First-principles data

Crystal  Space group  Case  Functional  Remark  Result  measured
Ge2SiN4  P21/m, No. 11  (010)-oriented surface, 4.6 Å film  DFT-PBE  -  CBM depth below vacuum 5.50 eV  -
Ni2TlS2  I4/mmm, No. 139  (101)-oriented surface, 10.7 Å film  DFT (r2SCAN)  -  mean nearest-neighbor separation 2.330 Å; slab thickness between the outermost nuclei 9.892 Å; smallest interatomic separation 2.095 Å  -
Cd2ZnS2Se  I-4m2  (100) surface, 4.1 Å film  DFT-PBEsol  -  CBM depth below vacuum 3.69 eV  -
ScCu2N2Cl  P-6m2  (11-20) surface, 7.9 Å film  DFT-PBEsol  -  theoretical energy gap 0.00 eV  -
emplectite CuBiS2  -  -  DFT-PBEsol  -  unit-cell parameter a 6.165 Å; b-axis lattice constant 3.879 Å; unit cell dimension c 14.18 Å; crystal density 6.595 g/cm^3; mean nearest-neighbor separation 2.350 Å; smallest interatomic separation 2.257 Å  a = 6.134, b = 3.911, c = 14.548 Å (diffraction, on the paper's own axes), density = 6.38 g/cm³ (emplectite, 298 K)
NiAl2  C2/m, No. 12  (100)-oriented surface, 6.3 Å film  DFT-PBEsol  -  mean nearest-neighbor separation 2.492 Å; slab thickness between the outermost nuclei 4.674 Å; smallest interatomic separation 2.451 Å  -
anatase-type ZrO2  I41/amd, No. 141  (110)-oriented surface, 5.6 Å film  HSE06@PBE  -  CBM depth below vacuum 2.10 eV  ZrO2 (phase not stated): electron affinity = 2.07 eV
MgSiO3  C2/m  (100) surface, 12.3 Å film  SevenNet-l3i5 (machine-learned potential)  -  surface energy γ 0.14 J m-2  -
MnCo2Ni  Pmm2, No. 25  -  r²SCAN+rVV10  -  DOS within ~0.2 eV of EF 0.806 states/eV per atom; mean carrier speed at the Fermi energy 3.005 10⁵ m/s; electron spin polarization in an energy window around EF -63.60 %; largest single-site spin moment (m_max) 3.381 μB  -
InGaAsBi  R3m  (11-20) surface, 11.0 Å film  DFT (r2SCAN)  -  theoretical minimum direct band gap 0.591 eV  -
1T-HfSe2  P-3m1, No. 164  sheet, 4 layers  r²SCAN+rVV10  -  CBM depth below vacuum 5.12 eV  -
half-Heusler LiMgP  F-43m, No. 216  -  MS2  -  theoretical energy gap 1.90 eV  band gap = 2.3 eV (cubic MgAgAs type (C1b, half-Heusler), powder, 300 K, UV-Vis diffuse reflectance)
alpha-MoO3  Pnma  -  vdW-DF-cx  doubtful: it includes the strain energy of another functional's geometry  heat of formation -2.01 eV atom⁻¹  formation enthalpy = -180.3 kcal/mol (orthorhombic MoO3 type, 298 K)
SrAlGe  P-6m2, No. 187  -  DFT-PBEsol  -  cell volume per atom 24.7 Å³ per atom  -
ordered In0.25Ga0.75Se0.75S0.25  P3m1, No. 156  Sn replacing In, under +2% of biaxial strain in the (0001) plane (on the ordered crystal's own axes), 1 in 4  PET-OMat-S+D3(BJ) (machine-learned potential)  -  substitution energy E_sub 0.53 eV  -
TiSnS4  Imma, No. 74  -  DFT-PBEsol  -  unit-cell parameter a 6.844 Å; b-axis lattice constant 7.323 Å; unit cell dimension c 10.16 Å  -
Pd6NiPtGe4Si4  Cm, No. 8  -  MACE-MPA-0 (machine-learned potential)  -  isotropic aggregate VS 2.408 km s⁻¹; Debye temperature ΘD from the average sound velocity 323.7 K  -
Sb3AsTa4O16  P2, No. 3  -  DFT-PBE  -  heat of formation -2.19 eV atom⁻¹  -
TiO2-II  Pbcn, No. 60  (100)-oriented surface, 4.5 Å film  DFT (LDA)  -  surface energy γ 1.52 J m-2  TiO2 (rutile, P42/mnm): mean surface energy = 2.2 J/m² (surface enthalpy)
Ca2NH  P-3m1, No. 164  C replacing N, 1 in 9  DFT-PBE  -  unit-cell parameter a 3.535 Å; unit cell dimension c 6.153 Å; mean distance between the dopant and its 6 nearest neighbours 2.471 Å; volume change per atom 1.433 %  -
ordered MnGa0.5Al0.5  Pmmm, No. 47  (110)-oriented surface, 13.0 Å film  DFT-PBEsol  doubtful  N(EF) 0.664 states/eV per atom; electron spin polarization in an energy window around EF -48.18 %  -
TaWS2Se2  P-6m2, No. 187  -  PBE+D3(BJ)  -  DOS within ~0.4 eV of EF 0.383 states/eV per atom  -
ordered AlP0.5As0.25Sb0.25  Pmm2, No. 25  -  DFT-PBEsol  -  cell volume per atom 23.0 Å³ per atom  -
ordered Sc0.75Al0.25N  R-3m, No. 166  (11-20)-oriented surface, 4.7 Å film  PW91  doubtful: it includes the strain energy of another functional's geometry  surface energy γ 3.02 J m-2  -